Calculated properties

MACE-MPA-0 (machine-learned potential) run on monoclinic ordered CuGaS1.5Se0.5 (C2), neutral missing copper atom, 32-atom cell, chemical potentials of the pure elements finished: defect formation energy = 0.4 eV
DFT (PBE) run on rhombohedral GaInS3 (R3c) finished: lattice constant a = 6.447 Å, lattice constant c = 17.33 Å
DFT (PBE) run on rock-salt ScN (Fm-3m), (001) surface, 6.8 Å film finished: ionization energy = 3.5 eV
MACE-MPA-0+D3(BJ) (machine-learned potential) run on thenardite (Na2SO4), neutral missing sulfur atom, 28-atom cell, chemical potentials of the pure elements finished: defect formation energy = 14.8 eV
MACE-MPA-0 (machine-learned potential) run on vacancy-ordered double perovskite PdRb2Cl6 (Fm-3m) finished: volume = 30 Å³/atom; vs experiment: volume = 27.69 Å³/atom (diffraction)
DFT (PBE) run on rhombohedral SnPbSe2(11-20) surface (R-3m), film thickness 4.3 Å finished: electron affinity = 3.4 eV
DFT (PBEsol) run on Co, (0001)-oriented film, thickness t ≈ 12 Å finished: lattice constant a = 2.454 Å, mean distance to the nearest neighbour = 2.410 Å, height between the outermost atoms = 9.909 Å
MS2 run on cubic AgKGeF6 (F-43m), neutral missing potassium atom, 36-atom cell, chemical potentials of the pure elements (remark: doubtful: it includes the strain energy of another functional's geometry) finished: defect formation energy = 5.2 eV
SevenNet-0 (machine-learned potential) run on rhombohedral AlScLa2O6 (R-3), neutral missing oxygen atom, 30-atom cell, chemical potentials of the pure elements finished: defect formation energy = 6.7 eV
GFN1-xTB (tight binding) run on trigonal Pt3Zr2S3Se7 (P3m1), arsenic-on-selenium substitution (site 7 of 7), 14.3% As-doped (remark: doubtful: it relaxed to a cell whose proportions differ from the given one's by over 8%) finished: density of states within about 0.4 eV of the Fermi level = 0.531 states/eV per atom
PBE+D3(BJ) run on CdI2-type SnSe2, two-dimensional crystal, 4 ML finished: cleavage energy = 0.4 J/m2
DFT (r2SCAN) run on orthorhombic Ni3CoSi8 (Cmmm), neutral missing nickel atom (site 2 of 2), 24-atom cell, chemical potentials of the pure elements (remark: doubtful: it includes the strain energy of another functional's geometry) finished: defect formation energy = 2.9 eV
RPBE run on Si3GeSn2 (Imm2), Co substituting for Si (next to 4 Sn), 1 in 15 (remark: doubtful: the moment doesn't fit the electron count, so bands are partly filled on this k-mesh) finished: net spin moment of the cell = 0.750 μB, largest spin moment on one atom = 0.710 μB
r2SCAN+rVV10 run on orthorhombic TaTiO4 (Cmmm) finished: net moment = 0.1 μB/atom
DFT (PBEsol) run on triclinic NbLi4KO5 (P-1), molybdenum-on-niobium substitution, 1 in every 4 substituted finished: net spin moment of the cell = 1 μB
DFT (PBEsol) run on hexagonal ordered Ta0.25Nb0.75N(11-20) surface (P-6m2), film thickness 4.4 Å finished: work function = 4.1 eV
DFT (r2SCAN) run on trigonal ordered In0.5Al0.5Sb(11-20) surface (P3m1), film thickness 8.9 Å finished: mean distance to the nearest neighbour = 2.702 Å, distance between the film's outermost nuclei = 7.537 Å, shortest distance between two atoms = 2.641 Å
revPBE run on HfZrN2 (P-6m2), (11-20) surface, 9.4 Å film finished: work function = 3.1 eV
DFT (r2SCAN) run on trigonal Co8NbTa2Ti (P3m1), aluminum-on-cobalt substitution (site 1 of 4), 12.5% Al-doped finished: density of states within about 0.4 eV of the Fermi level = 1.138 states/eV per atom, spin polarisation near the Fermi level = -15.83 %, net spin moment of the cell = 7.746 μB, largest spin moment on one atom = 1.500 μB
DFT (r2SCAN) run on MgS (P63mc), (10-10) surface, 7.0 Å film finished: ionization energy = 6.9 eV
DFT (PBEsol) run on hexagonal NbTa2N3 (P-6) finished: density of states within about 0.4 eV of the Fermi level = 0.117 states/eV per atom
DFT (PBEsol) run on trigonal Si3Ge2Sn(11-20) surface (P3m1), slab thickness 8.0 Å, H-passivated finished: surface energy relative to the bulk and H2 molecules = 0.176 J/m²
RPBE run on rhombohedral B2AsSb(11-20) surface (R3m), film thickness 7.1 Å finished: ionization energy = 4.7 eV
PBE+D3(BJ) run on tetragonal MgH2(1 0 0) surface, film thickness 13.5 Å (remark: doubtful: it includes the strain energy of another functional's geometry) finished: surface energy = 0.8 J/m2